Computed values

Within DFT-LDA, the (100) surface of In2GaP2As in Imm2 (6.2 Å film) is found to have a conduction band minimum below the vacuum level of 4.75 eV.
Within GGA-PBE, the (001) surface plane of EuS in Fm-3m (11.4 Å thin film) is found to have a maximum site-projected spin moment of 7.074 μ_B.
A sheet of VSnS3Se in P21/m (2 layers) was studied in PBE+D3(BJ), where its mean nearest-neighbour distance equals 2.420 Å, its out-of-plane distance between the outermost atoms equals 8.756 Å and its average interlayer distance d equals 5.556 Å.
Within r²SCAN, K2NaLiTa4O12 in Amm2 (remark: doubtful: it includes the strain energy of another functional's geometry) is found to have an alloy formation enthalpy from the Pmm2 parent compounds KLiTa2O6 and KNaTa2O6 of 2.009 meV per atom.
The (100) surface of Al3P2As in Pmn21 (5.9 Å film) was studied in RPBE, where its IP equals 5.42 eV.
In2GeSiO7 in Cm was studied in GGA-PBEsol, where its calculated largest Eg near the Fermi energy equals 2.467 eV and its calculated energy gap between occupied and unoccupied states equals 2.467 eV.
Heusler LiAg2Sn in Fm-3m was studied in PET-OMAD-S (machine-learned potential), where its average volume per atom equals 17.5 Å³/atom. Measurements on LiAg2Sn (Fm-3m) find a volume of 17.90 Å³/atom (293 K, diffraction).
The (11-20) surface plane of BeZn2S3 in P3m1 (5.5 Å thin film) was studied in r²SCAN, where its mean nearest-neighbour distance equals 2.161 Å, its distance between the top and bottom atomic planes of the slab equals 4.088 Å and its minimum interatomic distance equals 2.016 Å.
A sheet of Hf4ZrS10 was studied in GGA-PBEsol, where its lattice parameter along the a axis equals 6.233 Å, its b lattice parameter equals 17.99 Å and its out-of-plane distance between the outermost atoms equals 2.896 Å.
Within GGA-PBEsol, the (100) surface plane of PrNi2B2C in I4/mmm (7.2 Å thin film) is found to have a mean nearest-neighbour distance of 1.834 Å, a distance between the top and bottom atomic planes of the slab of 5.541 Å and a minimum interatomic distance of 1.462 Å.
Within r²SCAN, SnGe5 in Imm2 (+1.6% biaxial epitaxial strain on (100), i.e. {110} referred to the cubic parent cell) is found to have a DOS near EF (about ±0.4 eV) of 0.040 states/eV per atom.
ScIn3N4 in Pm-3m was studied in MS2, where its average volume per atom equals 12.3 Å³/atom.
Within HSE06@PBE, the (110) surface plane of thortveitite-type In2Ge2O7 in C2/m (10.6 Å thin film) (remark: doubtful: the step to a band edge, which was taken from another method's bands, may not hold here) is found to have an IP of 8.81 eV.
Within PET-OMat-S (machine-learned potential), a neutral P-site vacancy (V_{P}) (site 3 of 3) in Zn3PbSn2P6 in P-4m2 (24-site supercell, all Δμ = 0 relative to the elemental phases) is found to have a formation energy of 0.62 eV.
Within HSEsol, MgZnTe2 in R3m is found to have a calculated direct band gap of 2.167 eV.
The (100) surface of ZrSiSe in P4/nmm (9.0 Å film) was studied in GGA-PBE, where its E_vac − EF equals 4.51 eV.